Simulation summary

At the DFT-PBE level, Cu2 O3 Sr1 (#65) shows a mean atomic volume of 13.8 Å³/atom.

According to DFT (LDA), Fe4 Ge1 O8 Si1 (#216) has a mean atomic volume of 9.7 Å³/atom.

At the PET-OMat-S (machine-learned potential) level, Ga1 In1 N4 Sc2 (#25) shows a mean atomic volume of 11.5 Å³/atom.

According to PET-MAD-S 1.6+D3(BJ) (machine-learned potential), Cd1 F4 Mg1 (#65) has a mean atomic volume of 12.9 Å³/atom.

At the DFT (LDA) level, Ba2 O6 Sn1 Ti1 (#99) shows a mean atomic volume of 13.0 Å³/atom.

According to DFT-PBEsol, Ge1 Si2 (#44) has a mean atomic volume of 21.0 Å³/atom.

In the lab, Al (Fm-3m) shows a volume of 16.41 Å³/atom (diffraction). At the EAM (force field) level, hcp Al shows a mean atomic volume of 17.0 Å³/atom.

In experiments on PbTe (Fm-3m), the volume is 29.18 Å³/atom (diffraction). At the r²SCAN+rVV10 level, rock-salt PbTe (Fm-3m) shows a mean atomic volume of 34.3 Å³/atom.

At the AM05 level, Ge1 Si4 Sn3 (#6) shows a mean atomic volume of 25.9 Å³/atom.

At the MEAM (force field) level, Fe2 Mn1 (#164) shows a mean atomic volume of 11.9 Å³/atom.

According to DFT-r2SCAN, InGa3As4 (P-43m) has a mean atomic volume of 24.1 Å³/atom.

According to DFT-PBE, Co1 Fe3 Ni2 Sn6 (#65) has a mean atomic volume of 17.9 Å³/atom.

According to DFT-PBEsol, Cd2GeSiO6 (R3) has a mean atomic volume of 10.9 Å³/atom.

At the PBE+D3(BJ) level, Hf3 S2 Se2 Te4 Zr1 (#8) shows a mean atomic volume of 26.1 Å³/atom.

In the lab, K3AuO (Pm-3m) shows a volume of 28.78 Å³/atom (diffraction). According to PW91, antiperovskite K<sub>3</sub>AuO has a mean atomic volume of 29.7 Å³/atom.

When PbS (Fm-3m) is measured, the volume is 26.15 Å³/atom (diffraction). At the DFT-PBE level, galena (PbS) (#225) shows a mean atomic volume of 27.1 Å³/atom.